Simulation summary

Cs4B9Se9 (P-1) | r²SCAN+rVV10 shifted to the HSE06 gap | refractive index at 589 nm in a direction 22° from the b axis 2.13 | 589 nm refractive index along an indicatrix axis inclined at 46° to a 2.14 | 589 nm refractive index along an indicatrix axis inclined at 44° to a 2.15
CrV$_{2}$O$_{6}$ (P$\bar{1}$) | r²SCAN+U | elastic stiffness C24 -1.0 GPa | elastic stiffness C25 0.8 GPa | elastic stiffness C26 26.8 GPa | elastic stiffness C34 -7.8 GPa | elastic stiffness C35 6.7 GPa | elastic stiffness C36 3.7 GPa
zero-dimensional perovskite tetracesium lead hexabromide | HSE06 | calculated minimum direct band gap 4.72 eV | calculated electronic band gap E$_{g}$ with SOC included 3.95 eV | calculated spin-orbit-corrected direct band-gap energy 3.95 eV; vs expt.: optical gap 3.9 eV (Pb2+ A-band transition energy), optical gap 3.6 eV (powder, 295 K, diffuse reflectance)
Y$_{2}$HfSe$_{5}$ (Pnma) | r2SCAN | m$_{e}$*[010] 0.48 m_0 | electron effective mass m$_{e}$* along the c direction 0.82 m_0 | m$_{e}$* along a 1.3 m_0
Ta4AuC2P (P-6m2) | r2SCAN | mean Bader charge on tantalum atoms 1.66 e | mean Bader charge on gold atoms -1.18 e | mean Bader charge on carbon atoms -2.04 e | mean Bader charge on phosphorus atoms -1.37 e
Rb2Ni2USe4 (P-1, No. 2) | HSE06 | calculated band gap 1.65 eV
RhZr$_{3}$S$_{6}$ (R$\bar{3}$) | r2SCAN | Drude plasma frequency 1.48 eV | root-mean-square Fermi velocity 2.41 ×10⁵ m/s | resistivity–mean free path product (ρλ) 59.0 ×10⁻¹⁶ Ω m² | ħω_p,min 1.26 eV | maximum Drude plasma frequency 1.58 eV | ρλ along the most favorable axis 51.6 ×10⁻¹⁶ Ω m²
Tl2Cr2GeSe6 (C2/m) | r²SCAN+rVV10 | minimum Cr–Se interatomic distance 2.53 angstrom | minimum Ge–Se interatomic distance 2.55 angstrom | minimum Tl–Se interatomic distance 3.24 angstrom